First-principles data

1. orthorhombic Cr3TlB4 (Pmmm): LDA enthalpy of formation -0.19 eV atom⁻¹
2. monoclinic RbFeTe2 (C2/c): GGA-PBE magnetic moment 0.00 μ_B/atom
3. CSn9 (I-4): LAK (remark: doubtful: it includes the strain energy of another functional's geometry) enthalpy of formation 0.29 eV atom⁻¹
4. hexagonal AgFeP (P-62m): LDA density of states N(E) averaged over approximately EF ± 0.2 eV 0.987 states/eV per atom, spin polarization near the Fermi level -45.59 %, largest atomic spin magnetic moment 2.557 μ_B
5. Ta2NbCo9 (P-3m1), +1.5% uniaxial strain along [11-20]: GGA-PBEsol density of states N(E) averaged over approximately EF ± 0.4 eV 1.098 states/eV per atom, ΔE vs. the undeformed cell 3.002 meV per atom, uniaxial stress σ (positive in tension) 5.535 GPa
6. InAlO2 (P4/mmm): LDA density of states N(E) averaged over approximately EF ± 0.2 eV 0.229 states/eV per atom, mean Fermi velocity ⟨vF⟩ 3.177 10⁵ m/s
7. monoclinic Cu2PbO2 (C2/c), -2.25% biaxial strain parallel to (010): SevenNet-0 (machine-learned potential) ΔE vs. the undeformed cell 4.108 meV per atom, average in-plane normal stress (+ tensile, − compressive) -1.926 GPa
8. cubic YCd3 (Fm-3m), under 1 GPa: r²SCAN (remark: without LO-TO splitting) ω_max(Γ) 162 cm-1
9. trigonal VHfTaC3 (P-3m1), uniaxial strain ε = -0.8% along [0001]: PET-OMat-S (machine-learned potential) ΔE vs. the undeformed cell 0.942 meV per atom, uniaxial stress σ (positive in tension) -3.349 GPa
10. monoclinic YGaO3 (C2/m): MACE-MPA-0 (machine-learned potential) (remark: without LO-TO splitting) ω_max(Γ) 673 cm-1
11. orthorhombic ZrNb3 (Cmmm), +2.4% biaxial strain parallel to (001): GGA-PBEsol density of states N(E) averaged over approximately EF ± 0.2 eV 1.557 states/eV per atom, mean Fermi velocity ⟨vF⟩ 3.548 10⁵ m/s, ΔE vs. the undeformed cell 4.949 meV per atom, average in-plane normal stress (+ tensile, − compressive) 2.517 GPa
12. cubic ordered PbSe0.25S0.75 (Pm-3m), +2.4% (001) biaxial strain, out-of-plane dimension fixed: GGA-PBE (remark: without LO-TO splitting) ω_max(Γ) 106 cm-1
13. SrFeZrTiO6 (F-43m), on the lattice of SrCaZrTiO6: GGA-PBE density of states N(E) averaged over approximately EF ± 0.2 eV 0.406 states/eV per atom, spin polarization near the Fermi level -100 %, largest atomic spin magnetic moment 3.547 μ_B
14. In2GaPSb2 (I-4m2): GGA-PBEsol enthalpy of formation -0.10 eV atom⁻¹
15. HfSSe (P3m1), -0.75% uniaxial strain along [1-100]: rev-vdW-DF2 lowest q = 0 optical phonon frequency ν_opt (minus sign if imaginary) 98.34 cm-1
16. trigonal AlBN2 (P3m1): rVV10 enthalpy of formation -0.54 eV atom⁻¹
17. HfZrSe4, sheet, +2% biaxial strain in its plane: rSCAN hole conductivity effective mass (directional harmonic mean) 0.199 m0
18. antifluorite K2ReBr6 (Fm-3m), +1.2% biaxial strain in the (001) plane: r²SCAN (remark: not the ground state) magnetic moment 0.33 μ_B/atom
19. rhombohedral AgCrTe2 (R3m), +3% biaxial strain parallel to (0001): GGA-PBE largest atomic spin magnetic moment 3.123 μ_B, ΔE vs. the undeformed cell 8.613 meV per atom, average in-plane normal stress (+ tensile, − compressive) 1.766 GPa
20. L10 CoPt (P4/mmm), ferromagnetic order: AM05 density of states N(E) averaged over approximately EF ± 0.4 eV 1.132 states/eV per atom, spin polarization near the Fermi level -58.92 %, largest atomic spin magnetic moment 1.923 μ_B [measured: CoPt (P4/mmm): ordered moment = 1.7 μB (for Co, on a powder)]
21. rhombohedral ordered Ge2.5Si0.5N4 (R-3m): r²SCAN (remark: doubtful: it includes the strain energy of another functional's geometry) enthalpy of formation -0.26 eV atom⁻¹
22. Ba2InNbO6 (P4/mmm): GGA-PBE cell volume per atom 14.8 Å³/atom
23. hexagonal NaLiSO4 (P63): PBEsol+D3 enthalpy of formation -1.92 eV atom⁻¹
24. trigonal Co3Ta2Si4 (P-3m1): MACE-MPA-0 (machine-learned potential) G_Hill 61.53 GPa, modulus of elasticity (Hill average) 165.7 GPa, C11 241.2 GPa, C12 134.9 GPa, C13 145.6 GPa, C33 301.0 GPa
25. Rh5PtB6 (R32), +0.5% biaxial strain in the (0001) plane: GGA-PBEsol strain component in the direction normal to (0001) -0.768 %
26. IrCo2Si6 (Immm): GGA-PBEsol cell volume per atom 13.4 Å³/atom
27. AuGe2 (Fm-3m): GGA-PBEsol cell volume per atom 19.9 Å³/atom
28. rhombohedral CdInAlO4 (R3m), uniaxial strain ε = +1% along [11-20]: GGA-PBEsol (remark: doubtful: the differences between the cells may be largely numerical noise or rounding) electron effective mass m* 0.22 m0
29. monoclinic NbPtS2Se2 (C2/m): LDA cell volume per atom 20.0 Å³/atom
30. fcc Fe: r²SCAN (remark: not the ground state) magnetic moment 2.83 μ_B/atom [measured: Fe (fcc, Fm-3m): saturation moment per atom = 2.5 μB (film, metastable fcc, epitaxial, high-spin, lattice constant 3.65 A)]
31. Na2LiS3 (Amm2): GGA-PBEsol maximum distance from S to its first-shell neighbors 2.153 Å
32. tetragonal HfTaSi2 (P4/mmm): r²SCAN density of states N(E) averaged over approximately EF ± 0.2 eV 0.476 states/eV per atom, mean Fermi velocity ⟨vF⟩ 5.408 10⁵ m/s, G_Hill 66.44 GPa, modulus of elasticity (Hill average) 172.9 GPa, C11 228.4 GPa, C12 157.6 GPa